DFT results

yttrium orthotantalate (YTaO₄) (space group Cmc2₁, no. 36)
functional: MACE-MPA-0+D3(BJ) (machine-learned potential)
volume: 13.4 Å³/atom
experiment: YTaO4 (P2/c): volume 12.25 Å³/atom (diffraction)

Rh3PtAl4 (space group Pmmm), at 6 GPa
functional: r²SCAN+D3(BJ)+SOC
volume: 13.0 Å³/atom

CoFe₂Ge (space group P4/mmm, no. 123), biaxial ε_∥ = -1%, (100) plane
functional: BEEF-vdW
volume: 11.9 Å³/atom

SnGeTe4 (space group P-42c)
functional: PET-MAD-S 1.6 (machine-learned potential)
volume: 36.6 Å³/atom

BiLa₃O₆ (space group R3̄, no. 148)
functional: r²SCAN+D3(BJ)-ATM
volume: 18.0 Å³/atom

Pt₂MoW (space group P4/mmm, no. 123)
functional: PBEsol
volume: 15.0 Å³/atom

ZnAu₅ (space group P2/m, no. 10)
functional: PET-MAD-S 1.6 (machine-learned potential)
volume: 17.2 Å³/atom

PbAuCsTe₂ (space group Cmme, no. 67)
functional: PBEsol
volume: 38.2 Å³/atom

AuCu₂Ir₆Ta₃ (space group Immm, no. 71)
functional: GAM
volume: 15.1 Å³/atom

HgCdS2 (space group Cm)
functional: PET-OMat-S (machine-learned potential)
volume: 26.6 Å³/atom

iridium dinitride (IrN₂) (space group Pnnm, no. 58)
functional: SevenNet-l3i5 (machine-learned potential)
volume: 9.3 Å³/atom

Sn₄Mn₄InLi₃ (space group I4mm, no. 107)
functional: MACE-MPA-0 (machine-learned potential)
volume: 20.2 Å³/atom

Si₇C (space group Pmm2, no. 25)
functional: r2SCAN
volume: 17.3 Å³/atom

PbSrSSe (space group P4/mmm, no. 123)
functional: r2SCAN
volume: 28.7 Å³/atom

In5As2PSO2 (space group Pmm2)
functional: MACE-MPA-0+D3(BJ) (machine-learned potential)
volume: 25.6 Å³/atom

Ca₃GeO₅ (space group P4̄3m, no. 215)
functional: PBEsol
volume: 14.2 Å³/atom